DFT results

K4Ba4Hg4Bi3Sb [P-43m]
functional: r2SCAN
remark: doubtful: the k-points may have missed a band edge, or a crossing of bands
theoretical band gap: 1.0 eV

YHfCu4 (110) [#123], 9.4 Å film
functional: HSE12s
theoretical band gap: 0.0 eV

Co4Ni3 (0001) [#176], 7.9 Å film
functional: PBEsol
theoretical band gap: 0.0 eV

BaLaNiRuO6 [I-4], (100) surface, 8.3 Å film
functional: HSE06
theoretical band gap: 2.1 eV

Ba2CdBi2 (100) [#36], 10.0 Å film
functional: r2SCAN
theoretical band gap: 0.6 eV

RuCoRh [Pmm2]
functional: PBEsol
theoretical band gap: 0.0 eV

LaTiO3 (lanthanum titanium trioxide) [#12], (001) slab, 11.7 Å film
functional: HSE06
theoretical band gap: 0.2 eV
measured: bulk LaTiO3 (orthorhombic perovskite, Pbnm, Pnma): band gap 0.2 eV

ScHfN2 (11-20) [#166], 7.9 Å film
functional: HSE12s
theoretical band gap: 0.0 eV

Ba2Sr6Au (111) [#225], 7.0 Å film
functional: HSE06
theoretical band gap: 0.0 eV

GaAlBAs3 [Cm], (010) surface, 9.4 Å film
functional: HSE06
theoretical band gap: 1.3 eV

Ir8Cu (100) [#139], 12.1 Å film
functional: HISS
theoretical band gap: 0.0 eV

Mg2AgGaSe2S2 [#42]
functional: RS-DDH
theoretical band gap: 3.0 eV

Sr2In2O5 (100) [#12], 19.2 Å film
functional: HSEsol
theoretical band gap: 2.6 eV

BeCd4Se4S [#82]
functional: HSE06
theoretical band gap: 2.1 eV

Ba2PtAuAl4 [#38]
functional: HSE06
theoretical band gap: 0.0 eV

Fe4PdPtNi10 [#10]
functional: r2SCAN
theoretical band gap: 0.0 eV

antifluorite Mg2Ge [Fm-3m], (111) surface, 14.7 Å film
functional: r²SCAN+D3(BJ)
theoretical band gap: 0.7 eV
measured: bulk Mg2Ge (Fm-3m): band gap 0.57 eV

Mg6MnGa2 (10-10) [#189], 6.9 Å film
functional: LDA
remark: not the ground state
theoretical band gap: 0.0 eV

TiTaWAl [#216]
functional: rMS-RPBEl
theoretical band gap: 0.0 eV

Na3PS4 (sodium thiophosphate) [#31]
functional: HSE06
theoretical band gap: 4.0 eV
measured: Na3PS4 (P-421c): band gap 4.05 eV (powder, UV-vis diffuse reflectance)

LuZn2 [Imma], (110) surface, 7.3 Å film
functional: HISS
theoretical band gap: 0.0 eV

Sc4V3FeO12 [#2]
functional: r2SCAN
theoretical band gap: 0.0 eV

ScBr2I [#12]
functional: HISS
theoretical band gap: 4.2 eV

Hf4Mo3 [#12]
functional: HSE06
theoretical band gap: 0.0 eV